First-principles data

We ran r2SCAN meta-GGA on molybdenum chromium boride (Mo2CrB2) (P4/mbm) and found that its volume is 10.6 Å³ per atom.

When Ba2Sr2MnFeTa2O12 (P-4m2) is calculated with r2SCAN meta-GGA, the largest altermagnetic splitting is 0.65 eV, the mean altermagnetic splitting is 0.222 eV and the lead of the best altermagnetic order over the best other is 4.0 meV per magnetic atom.

When sodium magnesium tungsten oxide (Na4MgWO6) (Fdd2) is calculated with r²SCAN+rVV10, the volume is 11.0 Å³ per atom.

When Y2Ti2O7 (Fd-3m) is measured, the formation enthalpy is -3870 kJ/mol (powder, 298.15 K, oxide melt solution calorimetry). We ran r2SCAN meta-GGA on yttrium titanium oxide (Y2Ti2O7) (C2/m) and found that its energy of formation is -3.61 eV per atom.

When lithium iron oxide (Li2FeO3) (C2/m) is calculated with r²SCAN+U, the largest atomic moment is 3.24 μB, the magnetisation is 0.00 T and the lead of parallel spins over the best other order is -59 meV per magnetic atom.

We ran r2SCAN meta-GGA on scandium platinum silicide (Sc2Pt3Si2) (Pbam) and found that its bulk modulus is 179 GPa.

When scandium germanide (Sc3Ge) (P6_3/mmc) is calculated with r2SCAN meta-GGA, the bulk modulus is 76 GPa.

We ran r²SCAN+rVV10 on barium tungsten carbide (BaWC2) (P1) and found that its energy of formation is 0.05 eV per atom.

We ran r²SCAN+rVV10 on K2Ge2Te3 (P2_13) and found that its density is 4.20 g/cm³, its energy above competing phases is 98 meV/atom and its cohesive energy is 3.04 eV/atom.

When zinc tantalum oxide (Zn2Ta2O7) (P-1) is calculated with HSE06 hybrid DFT, the theoretical least direct gap is 5.15 eV and the theoretical band gap with spin-orbit coupling is 4.91 eV.

When La4Tc3O12 (R-3) is calculated with HSE06 hybrid DFT, the energy of formation is -2.69 eV per atom.

When Mg7Zn2Fe21O39N (Cm) is calculated with HSE06 hybrid DFT, the theoretical least direct gap is 2.55 eV.